Simulation summary

When KRuO3 (P21/c) (+1% biaxial strain in the (001) plane) is calculated with DFT-PBEsol, the volume is 20.0 Å^3/atom.
When zinc-blende ZnS (F-43m) is calculated with TM, the volume is 19.3 Å^3/atom. Experiment gives it a volume of 20.51 Å³/atom (diffraction).
We ran DFT (r2SCAN) on Co<sub>2</sub>PtPdSi<sub>2</sub> (P-4m2) and found that its volume is 13.6 Å^3/atom.
We ran PET-OMat-S (machine-learned potential) on RuNiCu<sub>9</sub>Al (P3m1) and found that its volume is 12.2 Å^3/atom.
We ran DFT (r2SCAN) on FeRhNi<sub>4</sub> (Amm2) and found that its volume is 11.4 Å^3/atom.
When BaCuAg<sub>2</sub>In (I4mm) is calculated with DFT (r2SCAN), the volume is 24.4 Å^3/atom.
We ran HSE06+D3 on LiO2Br (P42/ncm) (+1.2% biaxial strain in the (001) plane) and found that its volume is 14.4 Å^3/atom.
When TaCrPt<sub>6</sub> (P-6m2) is calculated with DFT (r2SCAN), the volume is 15.3 Å^3/atom.
When delafossite CuAlO2 (R-3m) (+2% uniaxial strain along [0001]) is calculated with rigid-ion Morse (force field), the volume is 10.0 Å^3/atom. In experiments on unstrained CuAlO2 (R-3m), the volume is 10.04 Å³/atom (diffraction).
When Mg<sub>2</sub>MoO<sub>5</sub> (Cmcm) is calculated with DFT-PBEsol, the volume is 11.9 Å^3/atom.
When ScPt<sub>6</sub>Ga (P4/mmm) is calculated with r²SCAN+SOC, the volume is 15.3 Å^3/atom.
When Hg<sub>3</sub>SeTe<sub>2</sub> (Cm) (ordered, space group Imm2) is calculated with Stillinger-Weber (force field), the volume is 31.8 Å^3/atom.
When In<sub>5</sub>N<sub>2</sub>P<sub>3</sub> (Imm2) is calculated with DFT (r2SCAN), the volume is 21.1 Å^3/atom.
We ran LAK on Ge<sub>5</sub>S<sub>2</sub>SeTe<sub>2</sub> (I4mm) and found that its volume is 26.1 Å^3/atom.
We ran DFT-PBEsol on hafnon (HfSiO<sub>4</sub>) ([001] axis strained uniaxially by -1%) and found that its volume is 10.8 Å^3/atom. Measurements on unstrained HfSiO4 (I41/amd) find a volume of 10.73 Å³/atom (diffraction).
When Sr2In6Ge (P-3m1) is calculated with hybrid DFT (HSE06), the volume is 27.9 Å^3/atom.